{"compound": "Ba2GeSiBN", "space_group": "Imm2", "method": "r²SCAN+rVV10", "heat of formation [eV per atom]": -0.87}
{"compound": "ScW3B4", "space_group": "Amm2", "method": "r²SCAN", "heat of formation [eV per atom]": -0.50}
{"compound": "TiRe3N6", "space_group": "P63/mcm", "method": "r²SCAN", "computed energy band gap [eV]": 0.00}
{"compound": "Ta2FeIrGeSb(100) surface", "space_group": "Pmn21", "system": "no spin", "method": "r²SCAN+rVV10", "E_surf [J m⁻²]": 2.65}
{"compound": "Tl2In2SeS3", "space_group": "Fmm2", "method": "HSE06", "computed energy band gap [eV]": 1.30, "observed": "Tl2In2SeS3 (layered, TlInS2 structural analog, C2/c): band gap 2.18 eV (300 K, optical transmission and reflection)"}
{"compound": "TiPd2", "space_group": "I4/mmm", "system": "(001) surface, slab: large", "method": "r²SCAN", "O adsorption energy (r2SCAN) [eV]": -1.12, "CO adsorption energy (r2SCAN) [eV]": -1.39, "r²SCAN adsorption energy difference ΔE_O − ΔE_CO [eV]": 0.27}
{"compound": "Cd15ZnSe15S17", "space_group": "R3", "method": "r²SCAN", "magnetization M [μB/atom]": 0.00}
{"compound": "Sc4Mg11Si", "space_group": "P21/m", "system": "H interstitial", "method": "r²SCAN", "binding energy Eb of one inserted H atom [eV]": 1.09, "relaxation volume of one H interstitial [Å³]": 1.6, "difference in total cell magnetic moment (with minus without one interstitial H atom) [μ_B]": 1.08}
{"compound": "ScMgTi2Al3", "space_group": "P-6m2", "method": "r²SCAN", "heat of formation [eV per atom]": -0.26}
{"compound": "Ti12GeW2O32", "space_group": "Fmmm", "method": "r²SCAN+rVV10", "calculated density [g cm⁻³]": 5.09, "energy relative to competing phases [meV/atom]": 23, "cohesive energy per atom [eV per atom]": 6.72}
{"compound": "Nb6I13F(111) surface", "space_group": "C2221", "method": "r²SCAN+rVV10", "E_surf [J m⁻²]": 0.17}
{"compound": "GeSi2", "space_group": "Pbam", "method": "r²SCAN+rVV10", "heat of formation [eV per atom]": 0.04}